Simulation summary

According to DFT-r2SCAN, N1 Zr2 [#136] (-4.5% (001) biaxial strain) has a density of states within about 0.2 eV of the Fermi level of 0.517 states/eV per atom.
According to PET-MAD-S 1.6 (machine-learned potential), ordered AlP0.25As0.5Sb0.25 [#25] has a shear modulus (Hill average) of 37.73 GPa and a Young's modulus (Hill average) of 94.70 GPa.
At the PET-OMat-S+D3(BJ) (machine-learned potential) level, H1 S2 Sc1 [#36] shows a lowest optical phonon at the zone centre (negative if imaginary) of 91.58 cm⁻¹.
According to PBE+U, La2MnNiO6 [P21/c] has an energy of formation of -2.84 eV/atom.
According to DFT-r2SCAN, YCd4PO4 [P4/mmm] has a shear modulus (Hill average) of 40.08 GPa, a Young's modulus (Hill average) of 106.1 GPa, an elastic constant C11 of 173.1 GPa, an elastic constant C12 of 99.56 GPa and an elastic constant C13 of 53.38 GPa.
According to DFT-PBEsol, Co6 Ge6 Hf1 [#191] (-2.4% [1-100] uniaxial strain, lateral dimensions fixed) has a density of states within about 0.4 eV of the Fermi level of 0.728 states/eV per atom.
According to DFT-r2SCAN, GeBiSbSe4 [I-4m2] has a volume of 27.0 Å³/atom.
At the DFT-PBEsol level, Mg1 Nb2 Se6 [#136] shows a density of states within about 0.4 eV of the Fermi level of 0.377 states/eV per atom.
According to MACE-MPA-0 (machine-learned potential), Co3 Fe2 Pd3 [#47] has a bulk modulus of 172 GPa.
According to WC, γ-Si3N4 [Fd-3m] (remark: doubtful) has a hole mass (harmonic mean over directions) of 0.775 m_e.
According to SCAN, Ir1 Ni2 Pd1 Si4 [#6] has a density of states within about 0.2 eV of the Fermi level of 0.258 states/eV per atom.
At the DFT-HSE06 level, Au1 La1 O2 [#166] shows a calculated smallest direct gap of 3.918 eV.
At the rigid-ion Morse (force field) level, O6 Sn1 Ti2 [#5] (remark: doubtful) shows a volume of 20.7 Å³/atom.
According to DFT-PBE, Mg2 S1 Se5 Zn4 [#156] (+1.6% (0001) biaxial strain) has an energy relative to the unstrained cell of 3.856 meV/atom and a mean in-plane stress, positive in tension of 1.568 GPa.
At the PET-OMat-S (machine-learned potential) level, Hg2 La1 [#191] (-1% (0001) biaxial strain) (remark: without LO-TO splitting) shows a top optical phonon of 114 cm-1.
According to DFT (LDA), Sn3Pb3C4Ge2 [P3m1] (remark: doubtful: it includes the strain energy of another functional's geometry) has an energy of formation of 0.96 eV/atom.
According to DFT (LDA), lead(II) titanate [#99] has a hole mass (harmonic mean over directions) of 0.439 m_e.
At the PET-OMat-S (machine-learned potential) level, C2 Hf3 N4 Nb3 [#8] shows an elastic Debye temperature of 540.0 K.
According to PBE+D3(BJ), Se4 Sn1 V1 [#156] (at the lattice parameters of VSnS4) has a density of states within about 0.2 eV of the Fermi level of 0.363 states/eV per atom, a spin polarisation near the Fermi level of 35.61 % and a largest spin moment on one atom of 1.074 μB.
At the DFT (LDA) level, cubic SnTiO3 [#221] shows a volume of 11.6 Å³/atom.
At the DFT-PBEsol level, orthorhombic TiNiSi [Pnma] (-1% biaxial strain in the (001) plane) shows a calculated band gap of 0.00 eV.
According to DFT-PBE, ordered In0.75Ga0.25As [#38] has an energy of formation of -0.25 eV/atom.
According to DFT-PBE, Mo1 S2 Se2 Ti1 [#187] has a density of states within about 0.2 eV of the Fermi level of 0.207 states/eV per atom.
At the MACE-MPA-0 (machine-learned potential) level, stannite CZSiS [#121] shows an energy of formation of -0.56 eV/atom.
At the DFT-PBEsol level, ordered Ba0.5Sr0.5HfO3 [#38] shows a mean electron mass of 0.46 m_e.
At the DFT-PBEsol level, Al1 Hg1 O8 W2 [#15] shows a calculated band gap of 0.00 eV.
At the DFT-HSE06 level, As1 Ba1 I1 Pb1 [#25] shows a calculated smallest direct gap of 1.265 eV.
According to DFT-PBE, C5 Pb1 Si4 [#160] (-2.4% (0001) biaxial strain) has a lowest optical phonon at the zone centre (negative if imaginary) of 73.54 cm⁻¹.
According to DFT-PBEsol, Ag1 Cu1 Li2 S2 [#187] has a calculated smallest direct gap of 0.212 eV.
According to PBE+U, F3 Li1 Mn1 [#182] has a lattice constant a of 5.192 Å and a lattice constant c of 4.848 Å.
According to DFT-PBEsol, Cd1 Sb2 Sn1 [#160] (-0.75% strain applied along the [1-100] axis) has a lattice constant a of 4.602 Å, a lattice constant c of 22.30 Å, a density of 5.750 g/cm³, a mean distance to the nearest neighbour of 2.780 Å, a shortest distance from Sb to its first shell of neighbours of 2.728 Å and a longest distance from Sb to its first shell of neighbours of 2.916 Å.
At the PBE+D3 level, bismuth indate [#62] (+3% (001) biaxial strain) shows a volume of 14.7 Å³/atom. As measured, unstrained BiInO3 (Pnma) has a volume of 13.99 Å³/atom (diffraction).